Experimentally, ZrSe2 (P-3m1) has a = 3.79, c = 6.18 Å (CdI2 type). r²SCAN+rVV10 predicts that 1T-ZrSe2 (P-3m1) has a cell parameter a of 3.788 Å and a unit-cell edge length c of 6.183 Å. Measurements on Cs2Ba3(P2O7)2 (P212121) find a = 9.017, b = 9.606, c = 18.689 Å (296 K, diffraction, on the paper's own axes). HSEsol gives Cs₂Ba₃(P₂O₇)₂ (P2₁2₁2₁) a cell parameter a of 8.923 Å, a b-axis length of 9.594 Å and a unit-cell edge length c of 18.604 Å. Measurements on ZnF2 (P42/mnm) find a = 4.703, c = 3.133 Å (tetragonal). BEEF-vdW predicts that rutile ZnF2 (P42/mnm) has a cell parameter a of 4.832 Å and a unit-cell edge length c of 3.197 Å. As measured, Ba2BiInS5 (Cmc21) has a = 4.253, b = 18.252, c = 12.685 Å (293 K, diffraction, on the paper's own axes). MS2 predicts that Ba₂BiInS₅ (Cmc2₁) has a cell parameter a of 4.176 Å, a b-axis length of 18.445 Å and a unit-cell edge length c of 12.820 Å. Experimentally, Ni3S2 (R32) has a = 5.746, c = 7.134 Å (heazelwoodite, rhombohedral). r²SCAN+rVV10 predicts that Ni3S2 (R32) has a cell parameter a of 5.657 Å and a unit-cell edge length c of 7.024 Å. When HfMo2 (Fd-3m) is measured, a = 7.55 Å (diffraction). optB88-vdW gives C15 HfMo₂ a cell parameter a of 7.557 Å. Experiment gives MnS (F-43m) a = 5.611 Å (zincblende). vdW-DF3-opt2 predicts that β-MnS (F4̄3m) has a cell parameter a of 5.415 Å. In the lab, CePO4 (P21/c) shows b = 7.016 Å (diffraction, on the paper's own axes). DFT-LDA gives CePO4 (P21/c) a cell parameter a of 6.367 Å, a b-axis length of 6.916 Å, a unit-cell edge length c of 8.100 Å and an angle between the a and c axes of 126.61 °. Measurements on SnF4 (I4/mmm) find a = 4.048, c = 7.93 Å (SnF4 type). rVV10 gives SnF₄ (I4/mmm) a cell parameter a of 4.145 Å and a unit-cell edge length c of 7.835 Å. HSE06+D3 predicts that Bi2Mo3O12 (P21/c) (remark: D3 may have made this false) has a cell parameter a of 7.646 Å, a b-axis length of 11.427 Å, a unit-cell edge length c of 11.835 Å and an angle between the a and c axes of 114.80 °. In experiments on Sc (P63/mmc), a = 3.309, c = 5.268 Å (α, 298 K). BEEF-vdW gives hcp Sc a cell parameter a of 3.298 Å and a unit-cell edge length c of 5.226 Å. In the lab, NaLuS2 (R-3m) shows a = 3.891 Å (X-ray diffraction). AM05 gives NaLuS₂ (R3̄m) a cell parameter a of 3.865 Å and a unit-cell edge length c of 19.921 Å. DFT (PBEsol) gives sphalerite-type CuF a cell parameter a of 4.760 Å. In experiments on Cs2HfF6 (P-3m1), a = 6.39, c = 5 Å (hexagonal, powder, X-ray diffraction card). rVV10 gives Cs₂HfF₆ (P3̄m1) a cell parameter a of 6.370 Å and a unit-cell edge length c of 4.934 Å. Experimentally, Ni2ZrSn (Fm-3m) has a = 6.276 Å (diffraction). PBE0 gives Ni2ZrSn (Fm-3m) a cell parameter a of 6.253 Å. In experiments on CeO2 (Fm-3m), a = 5.411 Å (cerianite). HSE06+D3 predicts that ceria (CeO₂) has a cell parameter a of 5.356 Å. SCAN predicts that K₂B₄O₇ (P1̄) has a cell parameter a of 6.478 Å, a b-axis length of 9.548 Å, a unit-cell edge length c of 10.369 Å, a lattice angle α of 89.36 °, an angle between the a and c axes of 77.29 ° and a lattice angle γ of 78.73 °. In experiments on Cs2TlAgBr6 (Fm-3m), a = 11.08 Å. DFT (PBE) predicts that double perovskite Cs₂TlAgBr₆ has a cell parameter a of 11.307 Å. Experiment gives YCo3B2 (P6/mmm) a = 5.042 Å (298 K). r²SCAN+D3 predicts that YCo₃B₂ (P6/mmm) has a cell parameter a of 5.011 Å and a unit-cell edge length c of 2.928 Å. r²SCAN+D3 predicts that BaPd(IO₃)₄ (P1) has a cell parameter a of 5.722 Å, a b-axis length of 7.296 Å, a unit-cell edge length c of 8.045 Å, a lattice angle α of 105.50 °, an angle between the a and c axes of 93.82 ° and a lattice angle γ of 112.54 °. Experiment gives BeO (P63mc) a = 2.7, c = 4.39 Å (hexagonal). AM05 predicts that wurtzite BeO (P6₃mc) has a cell parameter a of 2.699 Å and a unit-cell edge length c of 4.381 Å. As measured, Nb3Ge (Pm-3n) has a = 5.166 Å (β-W). r²SCAN+rVV10 gives A15 Nb₃Ge (Pm3̄n) a cell parameter a of 5.133 Å. In experiments on CsCuZrS3 (Cmcm), a = 3.781 Å (single crystal, 293 K, single-crystal X-ray diffraction, on the paper's own axes). r²SCAN-L predicts that CsCuZrS₃ (Cmcm) has a cell parameter a of 3.787 Å, a b-axis length of 15.449 Å and a unit-cell edge length c of 9.849 Å. Experimentally, EuGa2Se4 (Fddd) has a = 12.736, b = 21.336, c = 21.579 Å (diffraction, on the paper's own axes). HSE06+D3 predicts that EuGa₂Se₄ (Fddd) has a cell parameter a of 12.624 Å, a b-axis length of 21.049 Å and a unit-cell edge length c of 21.228 Å. r2SCAN meta-GGA gives rhombohedral KIO3 (R3m) a cell parameter a of 6.241 Å and a unit-cell edge length c of 7.949 Å. rVV10 gives K3SmAs2S8 (C2/c) a cell parameter a of 10.402 Å, a b-axis length of 18.738 Å, a unit-cell edge length c of 8.751 Å and an angle between the a and c axes of 116.02 °. Measurements on Ru2MnSi (Fm-3m) find a = 5.887 Å (L21, 298 K). r2SCAN meta-GGA gives L21 Ru₂MnSi a cell parameter a of 5.883 Å. Experiment gives NaCrSi2O6 (C2/c) a = 9.567, b = 8.695, c = 5.263 Å (10 K, neutron powder diffraction, on the paper's own axes). r²SCAN+rVV10 gives ureyite (NaCrSi₂O₆) a cell parameter a of 9.554 Å, a b-axis length of 8.676 Å, a unit-cell edge length c of 5.259 Å and an angle between the a and c axes of 107.52 °. Experimentally, ScAu (Pm-3m) has a = 3.37 Å (diffraction). r2SCAN meta-GGA gives ScAu (Pm-3m) a cell parameter a of 3.383 Å. As measured, Bi2I4O13 (P212121) has a = 5.683, b = 12.394, c = 16.849 Å (163 K, diffraction, on the paper's own axes). HSEsol predicts that Bi₂I₄O₁₃ (P2₁2₁2₁) has a cell parameter a of 5.686 Å, a b-axis length of 12.229 Å and a unit-cell edge length c of 16.692 Å. Experiment gives LiH (Fm-3m) a = 4.083 Å (fcc). vdW-DF2 predicts that LiH (Fm3̄m) has a cell parameter a of 4.033 Å. Measurements on Cs2Sb (Pnma) find a = 15.985, b = 6.319, c = 10.995 Å (diffraction, on the paper's own axes). r²SCAN-L gives Cs₂Sb (Pnma) a cell parameter a of 16.451 Å, a b-axis length of 6.440 Å and a unit-cell edge length c of 11.207 Å.